DFT-r2SCAN run on MoTiN2 (space group P-6m2, hexagonal) finished: incompressibility = 325 GPa
MACE-MPA-0 (machine-learned potential) run on InGaTe2 (space group P4/mmm) finished: incompressibility = 44 GPa
DFT-PBEsol run on zinc blende ZnS, +2.25% shear strain between [001] and [110] finished: incompressibility = 80 GPa [experimental value: unstrained ZnS (cubic, F-43m): bulk modulus 77.1 GPa]
PET-OMAD-S (machine-learned potential) run on Si3C5 (space group P-43m, cubic) finished: incompressibility = 232 GPa
DFT-PBEsol run on Sc2SeN (space group P4/mmm) finished: incompressibility = 128 GPa
PET-OMAD-S (machine-learned potential) run on face-centered cubic barium finished: incompressibility = 7 GPa [experimental value: Ba (Im-3m): bulk modulus 9.3 GPa (quoted experiment)]
DFT-PBEsol run on AlIn2NAs2 (space group I-4m2, tetragonal) finished: incompressibility = 79 GPa
DFT-PBEsol run on L12 Ir3Zr (space group Pm-3m, cubic) finished: incompressibility = 300 GPa
DFT-PBEsol run on AlBN2 (space group P-4m2, tetragonal), -1% biaxial strain in the (110) plane finished: incompressibility = 279 GPa
DFT-PBEsol run on Al2Ir (space group P4/mmm) finished: incompressibility = 155 GPa
DFT-PBEsol run on zinc-blende AlAs (space group F-43m) finished: incompressibility = 72 GPa [experimental value: bulk modulus 77 GPa (zincblende)]
DFT-PBEsol run on ordered Ge0.25Si0.75 (space group Fmm2, orthorhombic) finished: incompressibility = 80 GPa
PET-OMAD-S (machine-learned potential) run on Heusler InNi2Zr finished: incompressibility = 144 GPa
PET-OMAD-S (machine-learned potential) run on half-Heusler PtLuSb (space group F-43m, cubic) finished: incompressibility = 102 GPa
DFT-PBE run on ordered CsI0.75Br0.25 (space group Im-3m, cubic) finished: incompressibility = 16 GPa
DFT-PBEsol run on chalcopyrite copper indium diselenide finished: incompressibility = 63 GPa [experimental value: bulk modulus 75 GPa]
DFT-PBEsol run on ordered W0.25Mo0.75 (space group P4/mmm, tetragonal) finished: incompressibility = 292 GPa
DFT-PBEsol run on AlB2-type lutetium diboride finished: incompressibility = 188 GPa
DFT-PBE run on rock salt lead selenide finished: incompressibility = 47 GPa [experimental value: bulk modulus 54 GPa (cubic, from single-crystal elastic constants)]
DFT-PBEsol run on 2H-SiC (space group P63mc), at 10 GPa finished: incompressibility = 261 GPa [experimental value: SiC (3C, F-43m) at ambient pressure: bulk modulus 218 GPa (XRD)]
PBEsol+D3(BJ) run on GaBP2 (space group P3m1) finished: incompressibility = 116 GPa
DFT-PBEsol run on wurtzite zinc telluride, at 3 GPa finished: incompressibility = 63 GPa [experimental value: ZnTe (F-43m) at ambient pressure: bulk modulus 50.9 GPa]
DFT-PBEsol run on Nb2HfZrN4 (space group P-6m2, hexagonal) finished: incompressibility = 302 GPa
DFT-PBEsol run on cubic K2SiF6 (space group Fm-3m) finished: incompressibility = 23 GPa
DFT-PBEsol run on wurtzite gallium nitride finished: incompressibility = 190 GPa [experimental value: bulk modulus 210 GPa (hexagonal, Voigt average of measured single-crystal stiffnesses)]
PET-OMAD-S (machine-learned potential) run on Al2InP2As (space group P3m1, trigonal) finished: incompressibility = 71 GPa
DFT-PBEsol run on RuLaC (space group P4/nmm, tetragonal) finished: incompressibility = 64 GPa
GFN1-xTB (tight binding) run on Ga2AlP2As (space group P3m1) finished: incompressibility = 60 GPa
DFT-PBEsol run on rock salt strontium telluride, at 2 GPa finished: incompressibility = 44 GPa [experimental value: SrTe (Fm-3m) at ambient pressure: bulk modulus 40 GPa]
DFT-PBEsol run on tungsten monoboride (space group P-6m2, hexagonal) finished: incompressibility = 307 GPa [experimental value: WB (I41/amd): bulk modulus 381 GPa (powder, radial X-ray diffraction in a diamond anvil cell to 36 GPa)]
DFT-PBEsol run on ordered Cd0.5Zn0.5S (space group P3m1, trigonal) finished: incompressibility = 68 GPa
PET-OMAD-S (machine-learned potential) run on CaGe (space group Cmcm) finished: incompressibility = 48 GPa